Calculated properties

Compound, Space group, System, Functional, Result, observed
tetragonal indium bismuthide (InBi), "I4₁md, no. 109", -, r2SCAN, magnetic moment per atom 0.00 Bohr magnetons per atom, -
monoclinic Sc₂ZrS₅, "C2/m, no. 12", -, "a learned potential, at 300 K with vibrations, on a structure that the potential relaxed and DFT didn't", "finite-temperature volume V at 300 K (MLIP, vibrations included) 21.81 Å3/atom", -
tetragonal ZrSnS, "P4/nmm, no. 129", -, "r2SCAN+rVV10, with independent particles", "imaginary part of the film's refractive index at 193 nm 2.72; n (film, λ = 193 nm) 1.59; film thickness required to reach an optical density of 3 at 193 nm 39 nm", -
rhombohedral ordered BeSe₀.₈S₀.₂, "R3m, no. 160", -, r2SCAN+rVV10, ΔHf -0.99 eV atom⁻¹, -
MgHf6N8, Fm-3m, -, "r2SCAN, for the best-conducting or the mean polarisation", photon energy at which the interband ε2 reaches 1 for the best-conducting or the mean polarization 2.63 eV; lowest plasmon resonance energy (max-conductivity or avg. polarization) 1.85 eV, -
orthorhombic Ac₂Si₂O₇, "Pnma, no. 62", -, HSE06, computed smallest valence-to-conduction band separation at the same k-point 6.33 eV; computed energy gap including spin-orbit interaction 6.33 eV, -
KCa3N12, P6/mmm, -, r2SCAN, current spin polarisation (positive for majority spin) 0.00 %; smallest unscreened plasma frequency for any polarisation direction 2.00 eV; intraband plasma frequency maximised over crystal directions 2.23 eV; product of bulk resistivity and electron mean free path 25.4 10⁻¹⁶ Ω m²; product of bulk resistivity and mean free path along the most favourable axis 24.0 10⁻¹⁶ Ω m²; highest ρλ among the transport axes 26.1 10⁻¹⁶ Ω m², -
rhombohedral LaGdAl₂O₆(11-20), "R32, no. 155", -, r2SCAN, surface energy 1.54 J/m^2, -
monoclinic Ta₅Se₈, "C2/m, no. 12", -, r2SCAN+rVV10, ρ 9.02 g/cm^3; formation energy ΔEcp relative to the most competing phases 56 meV atom⁻¹; atomisation energy per atom 5.72 eV atom⁻¹; electronic DOS g(EF) 0.36 per eV per atom, -
monoclinic Ti₂NiSi₂, "C2/m, no. 12", -, r2SCAN, K0 171 GPa, -
orthorhombic SnGeTeSe, "Pmn2₁, no. 31", -, r2SCAN+rVV10, ΔHf -0.23 eV atom⁻¹, -
monoclinic VWO₄, "P2/c, no. 13", "double counting: following, bands: r2scan, kelvin: 600, wavelength: 633", r2SCAN+DMFT at 600 K with no U on the anions, solar-weighted absorptance of the 200-nm-thick insulator film from dynamical mean-field theory 39 %, -
Sr4Dy4AgCu2AuTe6Se6, Pm, -, r2SCAN+rVV10, volume 27.0 Å3/atom, -
rock-salt manganese(II) sulfide, -, -, r2SCAN+rVV10, largest local moment 4.28 μ_B; μ_0M_s 0.00 T; ferromagnetic stabilization energy relative to the lowest competing magnetic order -122 meV per magnetic atom, "ordered moment = 5 μB (α, for Mn, low temperature, neutron diffraction)"
LiN2, R-3m, -, r2SCAN, ρ(300 K) 29.4 uOhm cm, -
Rh3PbSn2, P-62m, -, r2SCAN, magnetic moment per atom 0.00 Bohr magnetons per atom, -
tetragonal Cu₇Be₆, "I4/mmm, no. 139", -, r2SCAN, "λ × mean-squared phonon energy from r2SCAN (SOC correction included, if any) 451 meV²; logarithmically averaged phonon energy ħω_log 27.6 meV", -
cubic LiCuS, "F-43m, no. 216", -, r2SCAN+D4, volume 13.9 Å3/atom, -
Co7Pt, P-6m2, -, r2SCAN, ΔHf -0.01 eV atom⁻¹, -
trigonal SrBi₂O₆, "P-31m, no. 162", -, r2SCAN+rVV10, volume 15.8 Å3/atom, volume = 15.77 Å³/atom (diffraction)
BaTeO3, R3c, -, r2SCAN, "maximum thickness-mode coupling k_t² for longitudinal bulk acoustic waves 7.8 %; maximum longitudinal piezoelectric strain coefficient 27.5 pC/N; piezoelectric coefficient e33 along the direction of its maximum 0.85 C m⁻²; maximum effective transverse piezoelectric coefficient e31,f 1.22 C m⁻²; maximum longitudinal piezoelectric voltage coefficient 172.3 mV m/N; maximum piezoelectric energy-harvesting FOM (e31,f)²/(ε_0ε_r) 11.7 GPa", -
tetragonal W₃B₄, "P-4m2, no. 115", -, r2SCAN, K0 347 GPa, -
tetragonal HfGa₂Al(221), "P4/mmm, no. 123", -, r2SCAN, work function Φ 4.21 eV, -
hexagonal RbBaSnNbO₆, "P6₃mc, no. 186", -, r2SCAN, computed bandgap 3.29 eV, -
hexagonal ordered Ga₀.₂₅Al₀.₇₅, "P6₃/mmc, no. 194", spin-orbit: if heavy, r2SCAN, "logarithmically averaged phonon energy ħω_log 18.1 meV; clean-limit λL (r2SCAN, SOC-corrected where applicable) 23 nm; intrinsic coherence length ξ0 (r²SCAN, SOC-corrected where applicable) 697 nm; relative spread of the superconducting gap over the Fermi surface (r2SCAN, with any SOC correction) 39 %; λ × mean-squared phonon energy from r2SCAN (SOC correction included, if any) 310 meV²", -
rhombohedral CrZrV₂O₆, "R3, no. 146", -, r2SCAN, K0 203 GPa, -
trigonal In₂GaSiS₃, "P-3m1, no. 164", -, r2SCAN with independent particles and HSE06's gap, polarization anisotropy of the absorption onset 1.63 eV; ε∞ (IPA) 7.23; photovoltaic efficiency limit for an absorber thickness of 500 nm 23.3 %; abs. coeff. (589 nm) 1.46 per μm, -
GeSe2S8O18F6, P-1, -, r2SCAN+D4, shear modulus 7 GPa; Young modulus 17 GPa, -
rhombohedral ordered Hf₀.₅Zr₀.₅C, "R-3m, no. 166", -, "r2SCAN, from the Fermi surface", mean plasma frequency 3.48 eV, -
orthorhombic NaCaTmS₃, "Imm2, no. 44", temperature: 300, HSE06, "lattice thermal conductivity along the c axis at 300 K (BTE, HSE06) 3.21 W/(m·K)", -
tetragonal SiTe₄, "P-4, no. 81", -, r2SCAN+rVV10, volume 34.2 Å3/atom, -
orthorhombic RbWSbO₆(100), "Ima2, no. 46", -, r2SCAN, E_vac − E_VBM 5.97 eV, -